First-principles data

Y2BiO2 (I4/mmm), -2.4% biaxial strain in the (100) plane | HSE06 | calculated band gap: 0.00 eV; vs expt.: unstrained Y2BiO2 (I4/mmm): band gap 0 eV (a metal, no gap)
B3Ca5FO9 (Cm), -0.75% uniaxial deformation along [010] | HSE06 | calculated band gap: 6.06 eV
CdMg2O5Zn2 (R-3m) | HSE06 | calculated band gap: 3.17 eV
MgCdSe2 (P-4m2), +1.5% biaxial strain in the (100) plane | WC | calculated band gap: 1.11 eV
double perovskite tricalcium tungstate, [100], [010] shear strain component = +2.25% | DD-r²SCANH | calculated band gap: 5.71 eV; vs expt.: unstrained Ca3WO6 (P21/c): band gap 3.6 eV (powder, diffuse reflectance)
GeSc2 (P4/nmm), same cell size and shape as Ti2Ge | HSE06 | calculated band gap: 0.00 eV
beryllium peroxide (BeO2) (Pa-3) | r²SCAN+D3(BJ) | calculated band gap: 4.91 eV
CaWO4 (I41/a), +2.25% shear strain between [110] and [001] | HISS | calculated band gap: 6.70 eV
YRbO2 (R-3m) | DD-RSH-CAM | calculated band gap: 3.44 eV
InN3Sc2 (P-3m1), under 8 GPa | HSE06 | calculated band gap: 2.09 eV
bismuth selenobromide (BiSeBr) (P21/m), [010], [100] shear strain component = +3.38% | HSE06+D3 | calculated band gap: 1.93 eV; vs expt.: unstrained BiSeBr (Pnma): optical gap 1.54 eV (light polarised E perpendicular to c)
BaOSeZn (P3m1), same cell size and shape as BaZnOTe | HSE06 | calculated band gap: 2.48 eV
HfNiSi2 (P4/nmm) | PBEsol | calculated band gap: 0.00 eV
baddeleyite-type NNbO | PBEsol+DMFT | calculated band gap: 2.35 eV; vs expt.: NNbO (P21/c): band gap 2.1 eV (film)
HfIn4W (F-43m) | HSE06 | calculated band gap: 0.00 eV
MgHgTe2 (P-4m2) | PBEsol | calculated band gap: 0.59 eV